Computed values

| Crystal | Symmetry | Theory | Remark | Result | experiment |
|---|---|---|---|---|---|
| Hf2ON2 | P1, triclinic | hybrid DFT (HSE06) | - | calculated least direct gap 3.22 eV; calculated band gap with spin-orbit coupling 3.11 eV; calculated least direct gap with spin-orbit coupling 3.22 eV | - |
| Pr(HSeO3)(SeO3) | Pca21, orthorhombic | hybrid DFT (HSE06) | 4f levels left out | calculated least direct gap 5.17 eV | - |
| Ho3NSe3 | C2/c, monoclinic | hybrid DFT (HSE06) | 4f levels left out | calculated least direct gap 2.34 eV | - |
| Ce4AuN4Br3 | Amm2, orthorhombic | DFT (r2SCAN) | - | calculated least direct gap 1.36 eV; calculated band gap with spin-orbit coupling 1.20 eV | - |
| C14H34N12O12S4 | P-1 | hybrid DFT (HSE06) | - | calculated least direct gap 5.13 eV; calculated band gap with spin-orbit coupling 5.13 eV | - |
| Tl2MnU2Se6 | C2/m, monoclinic | hybrid DFT (HSE06) | - | calculated least direct gap 1.85 eV | - |
| silver(I) tungstate | Pnnm, orthorhombic | DFT (r2SCAN) | - | calculated least direct gap 1.89 eV; calculated band gap with spin-orbit coupling 1.81 eV | Ag2WO4 (Fd-3m): band gap = 3.21 eV (powder, diffuse reflectance) |
| C19H14O4 | P-1, triclinic | hybrid DFT (HSE06) | - | calculated least direct gap 3.74 eV; calculated band gap with spin-orbit coupling 3.70 eV | - |
| SrNi2S3 | P41212, tetragonal | hybrid DFT (HSE06) | - | calculated least direct gap 2.38 eV; calculated band gap with spin-orbit coupling 2.14 eV | - |
| CaGdCuTe3 | Cmcm, orthorhombic | hybrid DFT (HSE06) | - | calculated least direct gap 1.41 eV; calculated band gap with spin-orbit coupling 0.89 eV | - |
| Fr2TeCl4 | I4/mmm, tetragonal | hybrid DFT (HSE06) | - | calculated least direct gap 3.32 eV; calculated band gap with spin-orbit coupling 3.26 eV; calculated least direct gap with spin-orbit coupling 3.32 eV | - |
| NaNb3Cl8 | R-3m, rhombohedral | hybrid DFT (HSE06) | - | calculated least direct gap 1.77 eV | - |
| cotunnite-type SnCl2 | Pnma | hybrid DFT (HSE06) | - | calculated least direct gap 4.16 eV; calculated band gap with spin-orbit coupling 3.86 eV; calculated least direct gap with spin-orbit coupling 4.10 eV | band gap = 3.9 eV, band gap = 3.9 eV (300 K, diffuse reflectance) |
| Sr2MnO4 | I4/mmm | hybrid DFT (HSE06) | - | calculated least direct gap 2.36 eV | - |
| Co2FeV3(PO4)6 | P1, triclinic | hybrid DFT (HSE06) | - | calculated least direct gap 1.58 eV | - |
| Cs2NaCl3 | Cmcm | r2SCAN+rVV10 | - | calculated least direct gap 5.48 eV | - |
| K5O2Br | Cmcm | hybrid DFT (HSE06) | - | calculated least direct gap 2.05 eV; calculated band gap with spin-orbit coupling 2.05 eV | - |
| Tl3AcAs2O6 | P-3m1, trigonal | hybrid DFT (HSE06) | - | calculated least direct gap 3.68 eV; calculated band gap with spin-orbit coupling 3.36 eV; calculated least direct gap with spin-orbit coupling 3.46 eV | - |
| Na2Cr2SiS6 | C2/m, monoclinic | hybrid DFT (HSE06) | - | calculated least direct gap 2.98 eV | - |
| RbLi(NH2)2 | Pnma, orthorhombic | hybrid DFT (HSE06) | - | calculated least direct gap 4.11 eV; calculated band gap with spin-orbit coupling 4.11 eV | - |
| K2ScSbTe4 | P2/m, monoclinic | hybrid DFT (HSE06) | - | calculated least direct gap 1.69 eV; calculated band gap with spin-orbit coupling 1.49 eV; calculated least direct gap with spin-orbit coupling 1.49 eV | - |
| barium trisulfide | Aea2, orthorhombic | r2SCAN+rVV10 | - | calculated least direct gap 1.33 eV | BaS3 (P-421m): optical gap = 2.6 eV (give or take 0.1, at room temperature, from a Tauc plot of transmittance, on a polycrystalline film) |
| PbPa2O6 | P-3m1 | hybrid DFT (HSE06) | - | calculated least direct gap 3.82 eV; calculated band gap with spin-orbit coupling 3.53 eV; calculated least direct gap with spin-orbit coupling 3.53 eV | - |
| InWOF2 | P4/mmm, tetragonal | hybrid DFT (HSE06) | - | calculated least direct gap 0.43 eV | - |
| RaY2PdO5 | P4/mbm, tetragonal | DFT (r2SCAN) | - | calculated least direct gap 2.52 eV; calculated band gap with spin-orbit coupling 2.41 eV | - |
| C32H26N2O2S4 | P-1, triclinic | hybrid DFT (HSE06) | - | calculated least direct gap 1.32 eV; calculated band gap with spin-orbit coupling 1.32 eV | - |
| phenakite-type beryllium phosphorus nitride | - | hybrid DFT (HSE06) | - | calculated least direct gap 5.88 eV; calculated band gap with spin-orbit coupling 5.59 eV | - |
| CaCdI4 | C2/m, monoclinic | hybrid DFT (HSE06) | - | calculated least direct gap 3.32 eV; calculated band gap with spin-orbit coupling 2.99 eV; calculated least direct gap with spin-orbit coupling 2.99 eV | - |
| Ca4CdSe5 | R-3m | hybrid DFT (HSE06) | - | calculated least direct gap 3.27 eV; calculated band gap with spin-orbit coupling 2.91 eV; calculated least direct gap with spin-orbit coupling 3.15 eV | - |
| thallium pyrovanadate | P-3m1, trigonal | GW (G0W0 from r2SCAN) | - | calculated least direct gap 4.14 eV; quasiparticle weight at valence top 0.79; quasiparticle weight at conduction bottom 0.81; calculated band gap with spin-orbit coupling 3.89 eV; calculated least direct gap with spin-orbit coupling 3.93 eV | - |
| TlPuS2 | R-3m, rhombohedral | r2SCAN+rVV10 | - | calculated least direct gap 0.78 eV; calculated band gap with spin-orbit coupling 0.38 eV | - |
| Cs4GeSiS6 | Cm, monoclinic | hybrid DFT (HSE06) | - | calculated least direct gap 3.71 eV; calculated band gap with spin-orbit coupling 3.67 eV | - |